DFT results

formula & symmetry & functional & result & experiment \\
\hline
Pt3Si & I4/mcm & DFT-r2SCAN & net moment 0.00 μB per atom & - \\
CoRhF6 & P-1 & r2SCAN+U & density 4.69 g/cm³ & - \\
NbSCl & P2_1/m & r2SCAN+rVV10 & volume 20.6 Å³ per atom & - \\
NaFe2O3 & P-1 & DFT-r2SCAN & largest atomic moment 3.59 μB; magnetisation 0.02 T; size of the spin polarisation at Fermi level 4 %; lead of parallel spins over the best other order -16 meV per magnetic atom & - \\
Li2CaBeN2 & Pnnm & DFT-HSE06 & theoretical least direct gap 3.73 eV & - \\
Cs2TcI6 & Fm-3m & DFT-r2SCAN & volume 43.7 Å³ per atom & - \\
MgNi8 & Cmmm & DFT-r2SCAN & density 8.25 g/cm³; energy above competing phases 49 meV/atom; cohesive energy 4.33 eV/atom; states at Fermi level 0.91 per eV per atom & - \\
β-rhenium tetrachloride & P2/c & DFT-r2SCAN & theoretical band gap 1.40 eV & - \\
SrSiN2 & P2_1/c & DFT-HSE06 & theoretical least direct gap 4.22 eV & band gap = 4.2 eV (powder, diffuse reflectance) \\
K2OsI6 & P2_1/c & DFT-r2SCAN & energy of formation -0.72 eV per atom & - \\
SrCO3 & R3m & DD-r2SCANH with spin-orbit coupling & excess of the least direct gap over the band gap by DD-r2SCANH 0.25 eV & - \\
Cs4PbMnS4 & I-4 & DFT-PBE & theoretical least direct gap 0.43 eV & - \\